{"compound": "La4Ir2I3", "space_group": "P-3m1", "method": "r²SCAN+rVV10", "theoretical density [g/cm^3]": 7.36, "energy relative to competing phases [meV/atom]": 39, "cohesive energy of the solid [eV per atom]": 5.33, "total density of states (TDOS) at EF [per eV per atom]": 0.59}
{"compound": "La2Ni2Cd3", "space_group": "Cmmm", "method": "r2SCAN meta-GGA", "modulus of elasticity in shear [GPa]": 9, "modulus of elasticity [GPa]": 27}
{"compound": "Sc2C", "space_group": "P-3m1", "method": "r²SCAN+D4", "largest site-resolved magnetic moment [Bohr magnetons]": 0.10, "saturation magnetization [T]": 0.00, "Fermi-level spin polarization magnitude [%]": 0.00, "energy change from FM to the most stable non-FM ordering [meV per magnetic atom]": -26}
{"compound": "Cs2Te3", "space_group": "Cmc21", "method": "r2SCAN meta-GGA", "optical dielectric constant calculated with r2SCAN": 7.49}
{"compound": "Sc4S", "space_group": "R-3m", "method": "r2SCAN meta-GGA", "theoretical energy gap [eV]": 0.00}
{"compound": "HgTeO3", "space_group": "P-1", "method": "r²SCANh", "ε(0)": 16.7}
{"compound": "cubic Sc2O3", "method": "HSE06 hybrid DFT", "theoretical direct gap Eg^dir [eV]": 5.72, "theoretical density [g/cm^3]": 3.86, "energy relative to competing phases [meV/atom]": -975, "expt.": "band gap 6.3 eV, density 3.864 g/cm³ (body-centred cubic)"}
{"compound": "Ba2NiTeO6", "space_group": "Fm-3m", "method": "Boltzmann equation in the hybrid HSE06", "remark": "without scattering by spins", "max/min LTC anisotropy at 300 K (DFT-HSE06 + BTE)": 1.00, "lattice thermal conductivity along the least conductive direction at 300 K (BTE, HSE06) [W/m-K]": 4.96, "direction-averaged lattice thermal conductivity κ_lat at 300 K from the HSE06 phonon BTE [W/m-K]": 4.96}
{"compound": "Ag3Au2Sn", "space_group": "Fddd", "system": "(110)-oriented surface", "method": "DFT (PBEsol)", "surface energy σ [J/m^2]": 0.83}
{"compound": "Fe2CrAl", "space_group": "F-43m", "system": "(100)-oriented surface", "method": "r2SCAN meta-GGA", "surface energy σ [J/m^2]": 2.23}
{"compound": "CuAs2O6", "space_group": "C2/m", "method": "HSE06 hybrid DFT", "theoretical energy gap [eV]": 3.65}
{"compound": "ZrSn(BO3)2", "space_group": "R-3", "method": "DD-r²SCANH with spin-orbit coupling", "DD-r²SCANH direct–fundamental gap difference Eg,dir − Eg [eV]": 0.04}